Computed values

| compound | space group | system | experiment | functional | remark | result |
|---|---|---|---|---|---|---|
| Cd(IO3)2 (cadmium iodate) | Aea2 | - | - | r2SCAN+rVV10 | - | net magnetization 0.00 μB per atom |
| B1 Sn1 Th3 | Pm-3m | - | - | r2SCAN+rVV10 | - | E_f -0.27 eV per atom |
| Ba1 H1 P1 | P21/m | - | - | r2SCAN+rVV10 | - | net magnetization 0.00 μB per atom |
| TiNiBi | F-43m | (110) surface | - | r2SCAN+rVV10 | - | electron work function 4.21 eV |
| Al1 Ga1 Se2 | R3m | - | - | HSE06+D3 | - | theoretical minimum direct energy gap 2.42 eV; crystallographic density Dx 4.45 g/cm3; formation energy ΔEcp relative to the most competing phases 49 meV per atom |
| Hf1 Pt3 | P63/mmc | (10-10) surface plane | - | r2SCAN meta-GGA | - | electron work function 5.25 eV |
| Pd3Tl | I4/mmm | - | - | r2SCAN meta-GGA | - | E_f -0.23 eV per atom |
| Si: the Si(001) surface with 1 C, 3 O and 2 H added, structure 69b792 | - | - | - | PBEsol | - | energy relative to the starting structure -4.91 eV |
| Cu3 In1 Mg1 Zn1 | R3m | (10-11) surface plane | - | RPBE | - | adsorption energy of atomic hydrogen at the GGA-RPBE level -0.15 eV; *CH3 adsorption energy ΔE from RPBE 1.04 eV; relative adsorption energy Ead(H) − Ead(CH3) at the RPBE level -1.19 eV |
| SiC: 4H-SiC with 3 O added and 1 C removed, in charge state +2, structure 68df30 | - | - | - | PBEsol | - | energy relative to the starting structure -1.61 eV |
| B19 MoIr | Pmma | (101) surface | - | DFT (PBE) | - | electron work function 4.39 eV |
| GaAs + 23% AlAs (dopants: Cd 10^18.65/cm³ and Se 10^16.5/cm³, growth conditions: 400 °C and anion share 0.42) | - | - | - | HSE (33% exact exchange) defect energies in mass action | in holes, at the solubility limit | log10 of the doping limit in cm⁻³ 16.42 |
| Br12 C1 Hf6 | R-3 | - | - | r2SCAN+rVV10 | - | E_f -1.42 eV per atom |
| orthorhombic silver sulfate | - | - | formation enthalpy -716 kJ/mol (298.15 K, evaluated thermochemical table) | r2SCAN+D4 | - | E_f -1.01 eV per atom |
| KSiH3 (potassium silanide) | R3m | - | KSiH3 (Pnma): volume 16.26 Å³/atom (diffraction) | r2SCAN meta-GGA | - | cell volume per atom 18.4 Å3/atom |
| H1 Pd1 Y1 | Cmcm | spin polarization neglected | - | r2SCAN meta-GGA | - | crystallographic density Dx 7.11 g/cm3; E_coh 4.28 eV per atom; D(EF) 0.30 per eV per atom |